DFT results

monoclinic Fe₅Ni₂ (No. 12)
functional: DFT (PBEsol)
net magnetic moment μ: 1.85 μB per atom

ferroelectric sodium nitrite(010) surface, 10.8 Å thick
functional: PBE0@PBE
computed band gap: 4.72 eV
measured: bulk NaNO2 (Imm2): optical gap 3.22 eV (77 K, optical absorption onset)